DFT results

beta-HfNCl by PBE => volumetric mass density 6.54 g/cm³, formation energy ΔE_cp relative to the most competing phases -142 meV/atom, atomisation energy per atom 6.21 eV atom⁻¹
CrO2 in I-42d by r²SCAN => transport spin polarization for the optimal current direction 0.0 %, maximum altermagnetic spin splitting 0.00 eV, average altermagnetic (AM) splitting of opposite-spin bands 0.000 eV, energy gain of the most stable altermagnetic configuration over the lowest non-altermagnetic one -105.4 meV per magnetic atom
Sr₂MnSbO₆ in Fm3̄m, No. 225 by r²SCAN => magnetization M 0.4 μ_B/atom
Li₂Th₂CAs₂ in R3̄m, No. 166 by r²SCAN => volumetric mass density 7.23 g/cm³, formation energy ΔE_cp relative to the most competing phases 135 meV/atom, atomisation energy per atom 4.94 eV atom⁻¹
MnSn₂O₆ in P4̄2₁m, No. 113 by r2SCAN+U => atomic volume 11 Å³/atom
TlBiF4 in Pmc21 by HSE06 => calculated E_g (direct) 4.98 eV
ThSc₂Hf₆ in C2/m, No. 12, without spin polarization by r²SCAN => ΔH_f 0.1 eV atom⁻¹
MgTe in F4̄3m, No. 216 by HSE06 => ΔH_f -1.0 eV atom⁻¹; vs observed: MgTe (P63mc): formation enthalpy -208 kJ/mol, or -1.08 eV/atom (powder, tabulated experimental enthalpy)
Cs₂KVF₆ in Fm3̄m, No. 225 by r²SCAN => calculated E_gap 1.0 eV
Mn2SeS in Pmmn by HSE06 => calculated E_gap 2.0 eV
SrTh₄O₉ in I4̄, No. 82 by DD-r2SCANH with spin-orbit coupling => calculated E_gap 5.5 eV
PaNSe in P4/nmm, No. 129 by r²SCAN => ΔH_f -2.0 eV atom⁻¹